According to DD-r²SCANH, cubic SrTiO3 (Pm-3m) has a calculated band-gap energy of 3.59 eV. Measurements on it find a band gap of 3.2 eV (powder, photoelectrochemical photocurrent spectrum).
According to HSE12s, tetragonal ScCuS₂ (I4̄2d) has a calculated band-gap energy of 2.43 eV. In the lab, ScCuS2 (P3m1) shows a band gap of 2.05 eV (powder, diffuse reflection spectroscopy).
At the DFT-r2SCAN level, HfCoNiSi3 (R3m) shows a calculated band-gap energy of 0.00 eV.
According to DFT-HSE06, Ti6TeS (Amm2) (1 + 1 superlattice) has a calculated band-gap energy of 0.00 eV.
At the DFT-HSE06 level, tetragonal BaO2 (I4/mmm) shows a calculated band-gap energy of 3.80 eV.
According to DFT-PBEsol, tetragonal Fe₂CoMn (P4/mmm) ((4+4) SL) has a calculated band-gap energy of 0.00 eV.
According to HSE03, tetragonal Ti₂Si (I4/mcm) has a calculated band-gap energy of 0.00 eV.
According to v2-sregTM, hexagonal Ag₂Ca (P6/mmm) has a calculated band-gap energy of 0.00 eV.
At the HISS level, rhombohedral WC₂ (R3̄m) shows a calculated band-gap energy of 0.00 eV.
At the MS2 level, cubic AlNb₆Sb (Pm3̄) ((1+1) SL) shows a calculated band-gap energy of 0.00 eV.
At the DFT-HSE06 level, monoclinic ordered AgAl₀.₅In₀.₅Se₂ (P2₁) ((2+2) SL) (remark: doubtful) shows a calculated band-gap energy of 0.27 eV.
At the AM05 level, VWB4 (Pmmm) (1 + 1 superlattice) shows a calculated band-gap energy of 0.00 eV.